Crystal & Symmetry & Theory & Remark & Formation energy [eV per atom] & lab value \\
\hline
Ti3Pt & Pm-3n & vdW-DF-cx & - & -0.68 & - \\
CaTaN2 & R-3m & HSE06 & doubtful: it includes the strain energy of another functional's geometry & -1.26 & formation enthalpy = -643.7 kJ/mol, or -1.668 eV/atom (powder, high-temperature oxide melt drop solution calorimetry) \\
Na3TaS4 & I-42m & PBEsol & - & -1.09 & - \\
In4Ga2SbP5 & C2 & LDA & doubtful: it includes the strain energy of another functional's geometry & -0.21 & - \\